Calculated properties

When V3NiGe2Si2 (space group Pmm2) is calculated with r2SCAN, the volume is 13.3 Å³ per atom.

We ran PET-OMat-S (machine-learned potential) on Ta5W2 (space group C2/m) (-1.5% biaxial strain in the (001) plane) and found that its volume is 17.4 Å³ per atom.

When Sc2Mn2Ga2C (space group C2/m) is calculated with r2SCAN, the volume is 14.4 Å³ per atom.

When LiClF6 (space group R-3) is calculated with PBEsol, the volume is 14.2 Å³ per atom.

When HfAuZn4 (space group F-43m) is calculated with r2SCAN, the volume is 15.6 Å³ per atom.

We ran PET-MAD-S 1.6 (machine-learned potential) on TlGaTe2 (space group I4/mcm) and found that its volume is 31.7 Å³ per atom. In experiments on it, the volume is 30.48 Å³/atom (diffraction).

When Ag3BiSe4 (space group I-42m) (-1.2% biaxial strain in the (001) plane) is calculated with PET-MAD-S 1.6 (machine-learned potential), the volume is 28.4 Å³ per atom.

We ran PET-OMat-S (machine-learned potential) on IrAg2CuAl4 (space group P3m1) (+0.5% biaxial strain in the (0001) plane) and found that its volume is 16.1 Å³ per atom.

When Ti4NiGaN2 (space group P-6m2) is calculated with PBEsol, the volume is 12.1 Å³ per atom.

We ran HSE06+D3 on phosphorus trifluoride (space group Ama2) (+1.5% biaxial strain in the (100) plane) and found that its volume is 18.6 Å³ per atom.

When Ba2BiInS5 (space group Cmc21) is calculated with PET-OMat-S (machine-learned potential), the volume is 28.3 Å³ per atom. When Ba2BiInS5 (Cmc21) is measured, the volume is 27.36 Å³/atom (293 K, diffraction).

We ran MACE-MPA-0 (machine-learned potential) on Sr3Sc2TiO9 (space group P-3m1) and found that its volume is 13.4 Å³ per atom.

We ran PET-MAD-S 1.6 (machine-learned potential) on In2Ga3P4Sb (space group R3m) and found that its volume is 24.1 Å³ per atom.

When TiMoSn2S8 (space group P2/m) is calculated with r²SCAN+D3(BJ), the volume is 21.0 Å³ per atom.

We ran PET-OMat-S (machine-learned potential) on FeCoRuGe (space group P3m1) (P3m1 order with 33% unlike pairs) and found that its volume is 12.7 Å³ per atom.

We ran PBEsol on Au4InSb3 (space group Cmmm) (+0.75% biaxial strain in the (010) plane) and found that its volume is 22.7 Å³ per atom.